Computed values

crystal; symmetry; system; expt.; method; remark; result
Mg₂C₃; Pnnm, #58; -; a = 5.279 Å (powder X-ray diffraction, on the paper's own axes), density 2.204 g/cm³ (X-ray); r2SCAN meta-GGA; -; "lattice constant a 5.264 Å; cell length b 6.401 Å; unit cell dimension c 3.718 Å; ρ_calc 2.244 g/cm^3; avg. NN distance rNN 1.671 Å"
ordered Zr₀.₅Ti₀.₅CoSi; Imma, #74; -; -; OFR2; -; formation enthalpy -0.78 eV atom⁻¹
Sc₂RuNi; P4/mmm, #123; external pressure of 5 GPa; -; PBEsol+DMFT; -; "largest lasting magnetic moment of any d shell in the paramagnetic regime 0.052 μB; maximum equal-time d-shell moment 1.421 μB; quasiparticle mass enhancement 1.083"
ordered Cs₁.₅K₀.₅Se; P4̄m2, #115; at the lattice parameters of Cs₃KS₂; -; HSE06 hybrid DFT; -; calculated smallest direct gap 2.863 eV
RbCdYBr₅Cl; P1, #1; under uniaxial strain of +2% in the [001] direction, other dimensions fixed; -; DFT (PBEsol); without LO-TO splitting; highest-frequency Γ mode without LO–TO splitting 246 cm-1
P2Se; P21/m; -; -; r2SCAN+D3(BJ); doubtful: the gap is so narrow that the bands may be inverted; directionally averaged hole effective mass (harmonic mean) 0.397 m_0
Ca₃MgO; Pm3̄m, #221; -; -; MN15-L; -; DOS near EF (about ±0.2 eV) 0.490 states/eV per atom
Pb₂SnS₂Te; P3̄m1, #164; external pressure of 6 GPa; -; DFT (PBEsol); -; atomic volume 24.9 Å³ per atom
rutile MgF₂; -; -; thermal conductivity 15 W/(m K) (293 K), thermal conductivity 21 W/(m K) (single crystal, in the basal plane), thermal conductivity 30 W/(m K) (single crystal, along c); PET-OMat-S (machine-learned potential); -; "average κL at 300 K 17.51 W/m-K; phonon thermal conductivity perpendicular to the c-axis at 300 K 14.52 W/m-K; κL,c(300 K) 23.50 W/m-K; Tr(κL)/3 at 300 K with zero isotopic mass variance 17.76 W/m-K"
ZrRh₂Li; P4/mmm, #123; shear strain of +3.6% between the [110] and [001] directions; -; DFT (PBEsol); -; minimum optical phonon frequency ω_min at the Γ point (imaginary modes negative) 121.4 cm-1
PbSi₇C₈; F4̄3m, #216; -; -; mBJ; -; effective mass of electrons 0.43 m_0
ordered Na₁.₅Li₀.₅Se; P4̄m2, #115; -; -; DFT (PBEsol); -; "minimum optical phonon frequency ω_min at the Γ point (imaginary modes negative) 80.16 cm-1; direction-averaged optical dielectric constant 4.069; n_avg (long-wavelength limit, mean over directions) 2.017; ne − no -0.001"
Cd₃In₂O₆; R3m, #160; -; -; HSE06 hybrid DFT; -; calculated energy gap 1.40 eV
MgIrAgIn; F4̄3m, #216; -; -; DFT-LDA; -; formation enthalpy -0.22 eV atom⁻¹
ordered In₀.₇₅Al₀.₂₅As; Pm, #6; -; -; DFT (PBEsol); without LO-TO splitting; highest-frequency Γ mode without LO–TO splitting 335 cm-1
TiNi₂P₂; I4/mmm, #139; -; -; PET-OMat-S (machine-learned potential); without LO-TO splitting; highest-frequency Γ mode without LO–TO splitting 521 cm-1
Ca₂Ta₂O₇; Fd3̄m, #227; -3% uniaxial deformation along [111]; -; PET-OMat-S (machine-learned potential); -; "energy difference ΔE with respect to the unstrained lattice 9.859 meV atom⁻¹; uniaxial stress (tension positive) -7.914 GPa"
TaPd; P4/nmm, #129; -; -; SevenNet-0 (machine-learned potential); -; atomic volume 16.8 Å³ per atom
Sn3PbCl8; Cm; -; -; r2SCAN meta-GGA; -; atomic volume 30.1 Å³ per atom
HfPt₅; Cmmm, #65; -; -; MACE-MPA-0 (machine-learned potential); without LO-TO splitting; highest-frequency Γ mode without LO–TO splitting 163 cm-1
Zn2ScGa3O8; R-3m; -; -; M06-SX; -; calculated energy gap 4.79 eV
ordered In₀.₅Ga₀.₅As₀.₅Sb₀.₅; Pmm2, #25; -; -; r2SCAN meta-GGA; -; calculated energy gap 0.00 eV
Mn₂FeMoO₆; R3, #146; -; -; MACE-MPA-0 (machine-learned potential); doubtful: it relaxed to a cell whose proportions differ from the given one's by over 8%; "elastic stiffness constant C44 29.27 GPa; Poisson's ratio (Hill) 0.364; longitudinal wave velocity of the polycrystalline aggregate 5.537 km/s; polycrystalline transverse sound velocity 2.561 km/s; Debye temperature ΘD from the average sound velocity 374.5 K"
TiPdNiAl; F4̄3m, #216; -; -; r2SCAN+rVV10; -; formation enthalpy -0.67 eV atom⁻¹
ordered Y₃ZnAl₁.₅In₀.₅; I4mm, #107; -; -; DFT-LDA; doubtful: it includes the strain energy of another functional's geometry; formation enthalpy -0.43 eV atom⁻¹
B₂NP; I4̄2d, #122; +1% uniaxial deformation along [100]; -; PET-OMAD-S (machine-learned potential); -; "average κL at 300 K 193.2 W/m-K; phonon thermal conductivity perpendicular to the c-axis at 300 K 205.4 W/m-K; κL,c(300 K) 168.6 W/m-K; Tr(κL)/3 at 300 K with zero isotopic mass variance 206.9 W/m-K"
double perovskite LiLa₂TaO₆; -; -; -; r2SCAN meta-GGA; -; ε(0) 30.4
In₂GaBSb₂As₂; Pmm2, #25; at the lattice parameters of In₂GaBSb₂P₂; -; r2SCAN meta-GGA; -; "avg. NN distance rNN 2.381 Å; mean first-shell distance at the As site 2.421 Å"
HgTl₂PbBr₄; C2/m, #12; -0.75% biaxial strain parallel to (010); -; r2SCAN meta-GGA; -; "minimum optical phonon frequency ω_min at the Γ point (imaginary modes negative) 18.14 cm-1; direction-averaged optical dielectric constant 5.283; n_avg (long-wavelength limit, mean over directions) 2.299"
CaZn₅Te₆; P3̄1m, #162; -; -; PET-OMat-S (machine-learned potential); -; atomic volume 25.8 Å³ per atom
HfPtPd₂; P4/mmm, #123; -; -; DFT (PBEsol); -; "elastic stiffness constant C13 165.5 GPa; elastic stiffness constant C33 327.4 GPa; elastic stiffness constant C44 122.2 GPa; Poisson's ratio (Hill) 0.298; longitudinal wave velocity of the polycrystalline aggregate 4.815 km/s; polycrystalline transverse sound velocity 2.582 km/s"
SnHfSi2O8; Cmmm; -; -; DFT (PBEsol); -; "polycrystalline transverse sound velocity 4.464 km/s; Debye temperature ΘD from the average sound velocity 686.2 K"